Calculated properties

crystal  space group  case  functional  remark  top zone-centre optical mode [cm-1]  measured
YPd  Cmcm  -1.2% uniaxial strain along [010]  MACE-MPA-0 (machine-learned potential)  without LO-TO splitting  150  -
FeIrSi₂  P4/mmm  -  HSE06  doubtful: the cells may be in different spin or electronic states, so their differences needn't come from the stated change; without LO-TO splitting  331  -
As₂Cu₂MgSr  P3̄m1  -  r2SCAN  without LO-TO splitting  259  -
Cs₅F₂H₃  C2/m  -2.4% biaxial strain in the (001) plane  r2SCAN  without LO-TO splitting  698  -
α-mercury sulfide  -  -1.6% biaxial strain in the (11-20) plane  rVV10  without LO-TO splitting  311  unstrained HgS (cinnabar, P3121): highest zone-centre phonon = 347.6 cm⁻¹ (powder, Raman spectroscopy)
PdSrZn  P6̄m2  -  PET-OMat-S (machine-learned potential)  without LO-TO splitting  179  -
GaIn₃Sb₄  P4̄m2  -  LDA  without LO-TO splitting  206  -
AgAl₇  Fm3̄m  -  EAM (force field)  without LO-TO splitting  300  -